Calculations on a (010)-oriented monoclinic PtCu$_{2}$ surface (No. 11) (thickness t = 4.0 Å) with DFT-r2SCAN yield an electronic density of states near the Fermi level (within about 0.2 eV) of 0.647 states/eV per atom. With DFT-PBE, we obtain for a (100)-oriented monoclinic CdZn$_{2}$O$_{3}$ surface (No. 5) (thickness t = 10.2 Å) a surface energy γ of 0.8 J/m2. With DFT-PBEsol, we obtain for a $\mathrm{Al_{Si}}$ center (next to 6 Co, 1 Ni and 6 Si) in rhombohedral Co$_{3}$NiSi$_{4}$ (No. 146) (6.25% Al doping) an electronic density of states near the Fermi level (within about 0.4 eV) of 0.326 states/eV per atom. Calculations on Au substituting for Cd in CdHgSSe (R3m) (1 in 7) with DFT-PBEsol yield a ΔE$_{sub}$ of 1.9 eV. With MEAM (force field), we obtain for a (010)-oriented orthorhombic CoAl$_{6}$ surface (No. 71) (thickness t = 3.8 Å) a surface energy γ of 0.9 J/m2. With rev-vdW-DF2, we obtain for Sb substituting for Te in HgTe (F-43m) (1 in 16) a calculated energy gap between occupied and unoccupied states of 0.000 eV. Calculations on Li4Cd2SnGeS8 (Pm) with HSEsol yield a calculated energy gap of 3.2 eV. Calculations on Sb substituting for Ge in Si2CGe (P-4m2) (1 in 8) with DFT-PBEsol yield a lattice parameter a of 3.463 Å, a c lattice constant of 5.074 Å, a ⟨d$_{NN}$⟩ (dopant site, 4-fold coordination) of 2.479 Å and a volume change per atom of 1.958 %. With DFT-PBE, we obtain for a (10-11)-oriented ilmenite-type sodium niobium oxide surface (thickness t = 8.9 Å) an E$_{vac}$ − E$_{VBM}$ of 6.1 eV. With LAK, we obtain for trigonal Ta$_{3}$Nb$_{3}$CN$_{2}$ (No. 143) (remark: doubtful: it includes the strain energy of another functional's geometry) a formation energy referenced to the P31m phases of TaNbN and TaNbC of -25.48 meV per atom. Calculations on a film, in (11-20) orientation, of calcium disilicide (CaSi$_{2}$) (~8 Å thick, outermost Ca replaced by Cd) with DFT-PBEsol (remark: doubtful) yield an electronic density of states near the Fermi level (within about 0.2 eV) of 0.261 states/eV per atom. Calculations on a $\mathrm{N_{C}}$ center (site 1 of 2) in orthorhombic Hf$_{2}$TiC$_{3}$ (No. 71) (6.67% N doping) with DFT-PBEsol yield an electronic density of states near the Fermi level (within about 0.4 eV) of 0.161 states/eV per atom. Calculations on Mn substituting for Si in Ge6SiC (P3m1) (1 in 4) with PET-OMat-S (machine-learned potential) yield a ΔE$_{sub}$ of 1.7 eV. Calculations on La substituting for Ba in BaZnOS (Cmcm) (1 in 8) with DFT-r2SCAN yield a lattice parameter a of 3.997 Å, a b-axis lattice constant of 12.69 Å, a c lattice constant of 6.071 Å, a ⟨d$_{NN}$⟩ (dopant site, 4-fold coordination) of 2.550 Å and a volume change per atom of -1.461 %. Calculations on orthorhombic MnFe$_{2}$Ni$_{3}$ (No. 47) with DFT-PBEsol yield an atomic volume of 11 A^3/atom. Calculations on GeBiSbTe4 (C2/m) with rev-vdW-DF2 yield a calculated energy gap of 0.4 eV. In experiments on GeBiSbTe4 (trigonal, R-3m), the band gap is 0.2 eV. With MACE-MPA-0+D3(BJ) (machine-learned potential), we obtain for a two-dimensional (2D) nanosheet of Janus SnSSe (No. 156) (number of layers: 2) a cleavage energy of 0.4 J/m2. With DFT-r2SCAN, we obtain for orthorhombic ordered Si$_{0.5}$Ge$_{0.5}$ (No. 40) a lattice parameter a of 3.924 Å, a b-axis lattice constant of 11.08 Å and a c lattice constant of 7.843 Å. Calculations on BN (Fmm2) with PBE0@PBE yield a calculated minimum direct band gap of 6.631 eV. In experiments on BN (hexagonal (h-BN), P63/mmc), the smallest direct gap is 6.4 eV (film, 300 K, photocurrent spectroscopy). With DFT-PBE, we obtain for rhombohedral Hf$_{2}$NP (No. 166) a lattice parameter a of 3.408 Å, a c lattice constant of 17.54 Å, a ρ of 11.35 g cm⁻³, an average nearest-neighbor distance of 2.379 Å and a shortest interatomic distance of 2.297 Å. With PET-OMat-S (machine-learned potential), we obtain for a (010)-oriented monoclinic PtNiGeSi surface (No. 11) (thickness t = 7.1 Å) a surface energy γ of 1.3 J/m2. Calculations on monoclinic Al$_{4}$As$_{2}$PSb (No. 6) with SCAN yield a hole effective mass (harmonic mean over directions) of 0.256 m0. Calculations on a (100)-oriented orthorhombic Au$_{3}$Bi surface (No. 59) (thickness t = 9.1 Å) with DFT-PBE (remark: doubtful: it includes the strain energy of another functional's geometry) yield a surface energy γ of 0.6 J/m2. Calculations on a (001)-oriented NaCl-type calcium selenide surface (thickness t = 14.7 Å) with DFT-PBEsol yield an average nearest-neighbor distance of 2.904 Å, a distance between the top and bottom atomic planes of the slab of 11.83 Å and a shortest interatomic distance of 2.863 Å.